Computed values

HSE06 hybrid DFT run on S3 Se2 Te1 Zn6 in P3m1 finished: calculated E_g = 1.2 eV
HSE06 hybrid DFT run on Al4 As2 In1 Sb3 in Cm, +2% uniaxial strain along [010], other dimensions held finished: calculated E_g = 1.5 eV
HSE06 hybrid DFT run on PdNiCuGa in I-4m2 finished: calculated E_g = 0.0 eV
DFT-LDA run on Ga1 In1 N2 in P-4m2 finished: calculated E_g = 0.3 eV; vs experiment: In0.5Ga0.5N (alloy, wurtzite, P63mc): band gap = 1.75 eV (film, 295 K, optical absorption)
DFT-LDA run on In4 S1 Se3 in R3m, -1% uniaxial strain along [11-20] finished: calculated E_g = 0.4 eV
WC run on L12 Ni3Ge in Pm-3m, -0.8% uniaxial strain along [111] finished: calculated E_g = 0.0 eV
r2SCAN+rVV10 run on Co1 P2 W1 in P63/mmc finished: calculated E_g = 0.0 eV
M06-SX run on Cd1 Mg2 O4 Zn1 in P-4m2, -0.5% uniaxial strain along [001] finished: calculated E_g = 3.2 eV
HSE06+D3(BJ) run on TiSnS4 in P-3m1, +1.5% biaxial strain in the (0001) plane finished: calculated E_g = 1.2 eV
DFT (PBEsol) run on hexagonal-diamond Ge in P63/mmc, -1% uniaxial strain along [1-100] finished: calculated E_g = 0.0 eV
HSE06 hybrid DFT run on Cs3 Mo1 Na1 O8 W1 in P3m1, -0.5% biaxial strain in the (0001) plane finished: calculated E_g = 6.2 eV
DFT (PBEsol) run on Al2 Se4 Te1 in I4/m, at 0.5 GPa finished: calculated E_g = 1.4 eV